Computed values

barium disilicide (BaSi2) [P6/mmm]
functional: DFT (PBE)
atomic volume: 25.6 Å3/atom
experimental value: volume = 26.87 Å³/atom (diffraction)

smithsonite (zinc carbonate)
functional: DFT (PBEsol)
direction-averaged hole mass m_h (harmonic mean): 1.661 m0

tungsten diselenide (WSe2), sheet
functional: DFT (PBEsol)
calculated E_g (direct): 1.695 eV

L12 zirconium trialuminide [Pm-3m]
functional: MACE-MPA-0 (machine-learned potential)
atomic volume: 17.1 Å3/atom
experimental value: ZrAl3 (I4/mmm): volume = 17.26 Å³/atom (diffraction)

SnSi5Ge6 [P-4m2]
functional: GFN1-xTB (tight binding)
remark: doubtful: the gap is so narrow that the bands may be inverted
direction-averaged hole mass m_h (harmonic mean): 0.159 m0

SnCdO2 [P4mm]
functional: PBE+D3(BJ)
remark: doubtful
lattice constant c: 4.276 Å

triiron phosphide (Fe3P) [I-4]
functional: DFT (PBEsol)
unit-cell edge length a: 8.897 Å
lattice constant c: 4.314 Å
ρ: 7.723 g/cm3
mean nearest-neighbour distance: 2.230 Å
minimum first-shell coordination distance d_min of Fe: 2.211 Å
distance from Fe to its farthest first-shell neighbor: 2.877 Å
experimental value: a = 9.1, c = 4.45 Å (tetragonal), density = 7.21 g/cm³ (X-ray)

WMo2 [C2/m]
functional: DFT (PBEsol)
near-Fermi-level density of states (DOS, window half-width ≈ 0.2 eV): 0.544 states/eV per atom